Computed values

Compound & Space group & System & Method & Remark & Result & experiment \\
\hline
Ta2Nb2MoP5 & P-6m2 & - & r2SCAN-L & - & electronic DOS in a window of about ±0.4 eV centered on the Fermi energy 0.314 states/eV per atom & - \\
Sn3PtS4Se4 & Pm & neutral Sn vacancy (next to 2 S and 4 Se), 24-atom cell, from the pure elements & PBEsol & doubtful: it includes the strain energy of another functional's geometry & formation enthalpy 3.34 eV & - \\
cubic Bi$_2$SnHg & Fm$\bar{3}$m & - & r2SCAN+SOC & doubtful: it includes the strain energy of another functional's geometry & E$_f$ 0.18 eV atom⁻¹ & - \\
orthorhombic Sn$_2$GeSi & Ama2 & (1 0 0) surface plane, 8.5 Å film, hydrogen-capped & r²SCAN & - & electron affinity (EA) 3.56 eV & - \\
tetragonal MoNb$_5$ & P4/mmm & (1 1 0) surface plane, 9.2 Å film & HISS & - & computed band gap 0.00 eV & - \\
monoclinic Al$_2$Cu$_2$S$_3$Se & C2 & Co$_{Cu}$ center, 1 in 8 & HSEsol & - & computed widest band gap in the vicinity of the Fermi level 1.915 eV; computed E$_{LUMO}$ − E$_{HOMO}$ 1.915 eV; net magnetic moment of the simulation cell (spin only) 2 μB; largest atomic spin magnetic moment 1.857 μB & - \\
tetragonal Rb$_2$TeO$_2$F$_4$ & I4/m & V$_{F}^{×}$ center, 36-atom cell & optB88-vdW & - & net magnetic moment of the simulation cell (spin only) 1 μB; largest atomic spin magnetic moment 0.267 μB & - \\
orthorhombic NiNbGe & Pnma & - & r2SCAN+rVV10 & - & electronic DOS in a window of about ±0.4 eV centered on the Fermi energy 0.585 states/eV per atom & - \\
LaAu2Ag2 & I4/mmm & - & r²SCAN & - & unit-cell parameter a 4.061 Å; c lattice constant 13.43 Å; theoretical density 11.23 g/cm^3; mean distance to the closest neighbouring atom 2.882 Å; separation of the closest pair of atoms 2.783 Å & - \\
triclinic Al$_{12}$ScZr$_3$Hf$_4$ & P1 & - & PBEsol & - & E$_f$ -0.46 eV atom⁻¹ & - \\
tetragonal GaCdNi$_4$Ti$_2$ & P4/mmm & Ge$_{Ga}$ center, 1 in 4 & r2SCAN+SOC & - & electronic DOS in a window of about ±0.4 eV centered on the Fermi energy 0.972 states/eV per atom & - \\
orthorhombic NiTaSi & Pnma & - & WC & doubtful: it includes the strain energy of another functional's geometry & E$_f$ -0.73 eV atom⁻¹ & - \\
rhombohedral Pd$_3$PtSr$_2$ & R$\bar{3}$m & V$_{Pt}^{×}$ center, 24-atom cell, from the pure elements & PET-OMAD-S (machine-learned potential) & - & formation enthalpy 2.11 eV & - \\
trigonal Sn$_2$InPd$_2$Au & P$\bar{3}$m1 & (10$\bar{1}$0) surface plane, 11.9 Å film & r2SCAN+SOC & - & electronic DOS in a window of about ±0.2 eV centered on the Fermi energy 0.381 states/eV per atom & - \\
Sb$_4$Se$_5$S & - & ultrathin sheet & r2SCAN+D4 & doubtful & ionization potential (IP) 5.36 eV & - \\
rhombohedral Sc$_8$CAs$_3$S$_3$ & R$\bar{3}$m & Ge$_{As}$ center, 1 in 6 & vdW-DF2 & doubtful: it includes the strain energy of another functional's geometry & energy of substitution 1.11 eV & - \\
trigonal Ga$_2$InNi$_2$ & P$\bar{3}$m1 & - & LDA & doubtful: it includes the strain energy of another functional's geometry & E$_f$ -0.32 eV atom⁻¹ & - \\
tetragonal NiPtW & I4mm & - & PBEsol & - & E$_f$ -0.16 eV atom⁻¹ & - \\
open-framework silicon (Si24) & - & - & PBEsol & - & computed widest band gap in the vicinity of the Fermi level 0.389 eV; computed E$_{LUMO}$ − E$_{HOMO}$ 0.389 eV & band gap 1.29 eV (powder, optical absorption edge) \\
AgCu4 & P4/nmm & (001) surface, 17.1 Å film & HSE06 & doubtful: it includes the strain energy of another functional's geometry & γ$_{surf}$ 0.83 J m-2 & - \\
monoclinic Zr$_8$C$_3$N$_4$ & C2/m & C$_{N}^{×}$ center (site 3 of 3), 30-atom cell & PBEsol & - & electronic DOS in a window of about ±0.4 eV centered on the Fermi energy 0.245 states/eV per atom & - \\
monoclinic VHf$_2$S$_4$Te$_2$ & C2/m & ultrathin sheet, 2 layers & BEEF-vdW & - & work function Φ 5.72 eV & - \\
tetragonal Ta$_2$AgNaN$_4$ & I$\bar{4}$ & - & PBEsol & - & hole effective mass m$_h$* harmonically averaged over directions 1.098 m0; Hill-averaged shear modulus G$_H$ 35.18 GPa; VRH Young's modulus 94.26 GPa; frequency of the highest optical mode at Γ in the computed cell 944.6 cm-1; NaTaN$_2$–AgTaN$_2$ mixing energy (I$\bar{4}$2d endmembers as reference) 2.415 meV/atom; isotropic Poisson ratio (VRH) 0.340 & - \\
orthorhombic Ga$_3$Cu$_4$AgY$_2$ & C222 & Sn$_{Ga}$ center (4-fold site), 1 in 9 & TM & - & electronic DOS in a window of about ±0.4 eV centered on the Fermi energy 0.531 states/eV per atom & - \\
HgZnTe2 & P1 & Al substituting for Zn (site 1 of 3), 1 in 6 & HSE06 & doubtful: it includes the strain energy of another functional's geometry & energy of substitution 1.03 eV & - \\
orthorhombic Mo$_2$WTi$_3$B$_4$ & Amm2 & V$_{Mo}^{×}$ center, 30-atom cell, from the pure elements & SevenNet-0 (machine-learned potential) & - & formation enthalpy 2.88 eV & - \\
tetragonal HfMnAs$_2$O$_8$ & I$\bar{4}$m2 & V$_{As}^{×}$ center (site 2 of 2), 36-atom cell & r²SCAN & not the ground state; doubtful & mean radial displacement of the defect's first coordination shell (positive outward) 0.434 Å; maximum displacement of a host atom from its unrelaxed position 0.763 Å & - \\
tetragonal CuNiCo & P4/nmm & (1 0 0) surface plane, 6.2 Å film & r²SCAN & - & work function Φ 4.45 eV & - \\
orthorhombic TiZr$_2$GeO$_8$ & Cmm2 & V$_{Zr}^{×}$ center (site 2 of 2), 24-atom cell, from the pure elements & vdW-DF & doubtful: it includes the strain energy of another functional's geometry & formation enthalpy 15.24 eV & - \\
Sc2Co3Al & R-3m & - & r²SCAN & doubtful: a missing or small moment may come from starting with too little spin, or none & electronic DOS in a window of about ±0.4 eV centered on the Fermi energy 1.177 states/eV per atom & - \\
rhombohedral TaTi$_3$C$_2$N$_2$ & R$\bar{3}$m & (11$\bar{2}$0) surface plane, 7.6 Å film & SevenNet-l3i5 (machine-learned potential) & - & γ$_{surf}$ 2.75 J m-2 & - \\
Ba3AlO5 & I4/mcm & Pb substituting for Al, 1 in 8 & vdW-DF2 & - & energy of substitution 6.12 eV & - \\